Computed values

| crystal | space group | system | functional | volume [Å³ per atom] | expt. |
|---|---|---|---|---|---|
| GeSc2Se | #59 | - | SevenNet-l3i5 (machine-learned potential) | 20.8 | - |
| Al4BiGaP4 | #160 | - | PET-OMAD-S (machine-learned potential) | 22.2 | - |
| palladium cadmium gallium arsenide Pd10CdGaAs2 | #47 | - | PET-OMAD-S (machine-learned potential) | 15.5 | - |
| bismuth hafnium oxide Bi12HfO20 | #197 | - | PET-OMAD-S (machine-learned potential) | 15.9 | - |
| Ta-Co-Cu compound TaCo4Cu | #216 | +1.5% (001) biaxial strain | PET-OMat-S (machine-learned potential) | 12.2 | - |
| HgSeTeZn | #31 | - | Stillinger-Weber (force field) | 27.8 | - |
| C5FeO5 | #15 | under 6 GPa | HSE06+D3 | 12.2 | C5FeO5 (C2/c) at ambient pressure: volume = 16.01 Å³/atom (diffraction) |
| NiFe | Pm-3m | - | optB86b-vdW | 11.3 | NiFe (P4/mmm): volume = 11.49 Å³/atom (diffraction) |